We ran r2SCAN on Cr3 V1 (Fm-3m, No. 225) and found that its bulk modulus B is 115 GPa.

We ran r2SCAN on Ti2Ta2NbC5 (R3m) and found that its bulk modulus B is 300 GPa.

We ran r2SCAN on B1 RbF (nonmagnetic calculation) and found that its bulk modulus B is 30 GPa. In the lab, RbF (rocksalt, Fm-3m) shows a bulk modulus of 27 GPa (adiabatic).

When Ca3 Cr2 La1 O12 Ti2 (Pm, No. 6) is calculated with r2SCAN+U, the bulk modulus B is 192 GPa.

We ran r2SCAN on cubic BaSnO3 and found that its bulk modulus B is 159 GPa. As measured, BaSnO3 (Pm-3m) has a bulk modulus of 178 GPa (cubic perovskite, powder, high-pressure x-ray diffraction).

We ran r2SCAN on B4 Mo1 Y1 (Pbam, No. 55) and found that its bulk modulus B is 221 GPa.

We ran r2SCAN on Fe2 Ga3 Mn4 (C2/m, No. 12) and found that its bulk modulus B is 109 GPa.

When Mo1 V6 W3 (P21/m, No. 11) (nonmagnetic calculation) is calculated with r2SCAN, the bulk modulus B is 239 GPa.

When Co8 Sn4 Y3 (P63mc, No. 186) is calculated with r2SCAN, the bulk modulus B is 111 GPa.

When Fe1 O3 Tl1 (Pnma, No. 62) is calculated with r2SCAN+U, the bulk modulus B is 182 GPa.

When Ag1 In1 Te4 Zn2 (I-4, No. 82) is calculated with r2SCAN+rVV10, the bulk modulus B is 49 GPa.

When Ge5 Si11 (P1, No. 1) is calculated with r2SCAN, the bulk modulus B is 89 GPa.